Calculated properties

With DFT (PBE), we obtain for SiGe [Pm] (+2% biaxial strain in the (001) plane, other dimensions held) an average nearest-neighbor distance ⟨d<sub>NN</sub>⟩ of 2.435 Å, a shortest Si–neighbor distance in the first coordination shell of 2.383 Å and a longest Si–neighbour distance in the first coordination sphere of 2.486 Å.

Calculations on hafnium oxide [C2/m] (-1.6% (100) biaxial strain) with vdW-DF2 (remark: doubtful) yield a hole effective mass m<sub>h</sub>* harmonically averaged over directions of 3.229 m₀.

Calculations on a 2D form of Zr<sub>3</sub>Se<sub>5</sub>S with HSE03 yield a VBM depth below vacuum of 6.13 eV.

With PBE0, we obtain for bismuth chromite [R32] (uniaxially strained by -3% along [0001]) a theoretical bandgap energy of 2.83 eV. As measured, unstrained BiCrO3 (monoclinic distorted perovskite, C2/c) has a band gap of 1.4 eV (powder, soft X-ray emission and absorption).